Simulation summary

We ran DFT-r2SCAN on orthorhombic yttrium indate (Pnma, no. 62) (ε_biax = -1.5% in the (001) plane) and found that its volume is 12.7 Å3/atom. When unstrained YInO3 (P63cm) is measured, the volume is 13.86 Å³/atom (diffraction).
We ran HSEsol on tetragonal MoAl (P4/mmm, no. 123) and found that its calculated energy band gap is 0.00 eV.
When orthorhombic MgIr₃ (Imm2, no. 44) (-2.25% (001) biaxial strain, out-of-plane dimension fixed) is calculated with WC, the calculated energy band gap is 0.00 eV.
When tetragonal SrMg₂La (P4/mmm, no. 123) is calculated with DFT-PBEsol, the basal-plane resistivity scaling figure of merit (ρ0λ) is 17.92 10⁻¹⁶ Ω m², the out-of-plane (c-axis) ρλ product is 32.37 10⁻¹⁶ Ω m² and the Poisson's ratio (Hill) is 0.233.